Computed values

crystal & space group & theory & calculated band gap [eV] & experimental value \\
\hline
ISbSe & #62 & HSE06+D3 & 1.97 & band gap = 1.66 eV \\
Li3Zn & #115 & r²SCAN & 0.00 & - \\
Al6Pt & #123 & r2SCAN+rVV10 & 0.00 & - \\
LaPo & #225 & r2SCAN+rVV10 & 0.00 & - \\